## TaNb2Bi (space group P42/mmc, #131)
Meep, on r2SCAN results
image contrast of the mask's dense lines: 94.2 %
mask-induced best-focus difference between two pitches: 6.9 nm

## CuMn2AlTe4 (space group I-42m)
a learned potential, quasi-harmonic to first order, on a structure that the potential relaxed and DFT didn't results
thermal expansion coefficient along the c axis at 300 K from a machine-learned potential: 0.4 ×10⁻⁶ K⁻¹

## scheelite-type CaZnF4, temperature: 300
hybrid DFT (HSE06) results
lattice thermal conductivity along the most conductive direction at 300 K from the Boltzmann transport equation with HSE06: 2.60 W/m·K
Tr(κ_L)/3 of the isotope-pure crystal at 300 K from the phonon Boltzmann equation with HSE06: 2.43 W/m·K
relative weight of the four-phonon channel in the scattering of phonons that carry heat, from HSE06-based Boltzmann transport at 300 K: 12.0 %
Λ at κ_cum/κ_L = 0.5 (HSE06 phonon BTE, 300 K): 6.2 nm
κ_lat (a axis, 300 K, HSE06 BTE): 2.60 W/m·K
bb component of the lattice thermal conductivity tensor at 300 K (BTE with HSE06 force constants): 2.60 W/m·K

## OsGa2 (space group I4/mmm, #139)
Boltzmann transport in two models of scattering (r2SCAN's bands fitted to HSE06's, with spin-orbit coupling) results
two-signed thermopower at 600 K: -187 uV/K

## ScFeSi3 (space group I4mm)
DFT (r2SCAN) results
magnetic moment per atom: 0.00 Bohr magnetons per atom

## Bi2WO6 (space group Pbcn)
DFT (r2SCAN) results
density: 9.19 g cm⁻³
ΔE vs. competing phases: 40 meV atom⁻¹
E_coh: 5.09 eV per atom
experimental value: Bi2WO6 (Pca21): density = 9.5 g/cm³

## Ru3OsGa4Al4 (space group C2, #5), gap: G0W0, wavelength: 365, period: 100, width: 30, height: 150
Meep, on r2SCAN with the gap of G0W0@r2SCAN results
wire-grid polarisation extinction ratio for 365 nm light: 41.7 dB
wire-grid transmittance T at λ = 365 nm: 62 %

## Ga2Al3 (space group R-3m, #166), (10-17) surface
DFT (r2SCAN) results
surface energy γ: 0.70 J/m^2

## TlS (space group Fm-3m, #225)
DFT (r2SCAN) results
density: 8.07 g cm⁻³
ΔE vs. competing phases: 59 meV atom⁻¹
E_coh: 2.80 eV per atom
electronic density of states at the Fermi level N(E_F): 0.58 per eV per atom
experimental value: TlS (tetragonal, I4/mcm): density = 7.62 g/cm³

## Sc3Zr4Tc16Zn (space group P3m1, #156)
DFT (r2SCAN) results
ΔE vs. competing phases: 36 meV atom⁻¹
electronic density of states at the Fermi level N(E_F): 0.90 per eV per atom

## ZnGa2GeP4 (space group I-42m, #121), temperature: 300
r2SCAN+rVV10 results
c-axis phonon thermal conductivity κ_ph at T = 300 K (Boltzmann transport equation, r²SCAN meta-GGA): 59.73 W/m·K

## CoFe2TeSe2 (space group Pmmn)
DFT (r2SCAN) results
maximum magnetic moment on an individual atom: 3.14 Bohr magnetons
magnetisation μ_0M: 0.00 T
lowest energy among non-FM spin configurations, referenced to FM: -190 meV per magnetic atom

## Re8RuOs (space group C2, #5)
DFT (r2SCAN) results
shear modulus of elasticity: 204 GPa
Young's modulus: 520 GPa

## AgAuAs2Te2 (space group Cc, #9)
r2SCAN+rVV10 results
theoretical E_gap: 0.70 eV

## ZrAlSi (space group Cmcm, #63)
DFT (r2SCAN) results
V/N: 17.5 Å³ per atom

## KSnSb (space group P63mc, #186)
r2SCAN+rVV10 results
V/N: 36.0 Å³ per atom
experimental value: volume = 35.89 Å³/atom (diffraction)